Simulation summary

* NbScO₄ (space group #30): HSE06 theoretical band gap 4.93 eV [observed: NbScO4 (monoclinic wolframite-type, P2/c): band gap 4.8 eV (powder, UV-vis diffuse reflectance)]
* Ti₃ZrC₂S₂ (space group #156): HSE06 theoretical band gap 0.00 eV
* ZnSnSrSb₂ (space group #36): HSE03 theoretical band gap 0.00 eV
* CuNaC₂ (space group #123): GGA-PBEsol theoretical band gap 0.91 eV
* Al₂In₃P₄Sb (space group #160), lattice parameters set to In₃Al₂As₄Sb values: LDA theoretical band gap 0.00 eV
* TiCaF₆ (space group #225): LDA theoretical band gap 4.96 eV
* ordered Si₀.₅Sn₀.₅ (space group #51), +2.4% equibiaxial strain in (001): SCAN0 theoretical band gap 0.87 eV
* NiAs-type ScTe: SCAN theoretical band gap 0.00 eV
* Ga₂CuTi₂Zr (space group #139): HSE06 theoretical band gap 0.00 eV
* Föppl-structure LiO: LDA theoretical band gap 2.11 eV [observed: optical gap 3.0 eV (powder, 295 K, UV/Vis diffuse reflectance)]
* IrLiIn2 (space group Fm-3m), on the lattice of IrRhIn2: HSE06 theoretical band gap 0.00 eV
* fergusonite NbLaO₄ (space group #15), +2.4% (001) biaxial strain, out-of-plane dimension fixed: r²SCAN theoretical band gap 4.48 eV [observed: unstrained NbLaO4 (monoclinic fergusonite, C2/c): band gap 4.35 eV (powder, UV-vis diffuse reflectance)]
* Ca₂SiO₄ (space group #55): HSE06 theoretical band gap 5.11 eV
* Ru₄NbTaTi₂ (space group #123): HSE06 theoretical band gap 0.00 eV
* MgGeN₂ (space group #166), +1% uniaxial deformation along [11-20]: GW (G0W0@PBE) theoretical band gap 3.55 eV [observed: MgGeN2 (Pna21): band gap 4.28 eV (film, optical transmittance)]
* CaSr₂BaSe₄ (space group #10), -2% uniaxial deformation along [100]: HSE06 theoretical band gap 2.87 eV